DFT results

Formula  experimental value  Functional  Computed least direct gap [eV]
columbite-type MnV₂O₆  MnV2O6 (C2/m): smallest direct gap 1.44 eV (powder, diffuse reflectance)  r²SCAN+U  1.45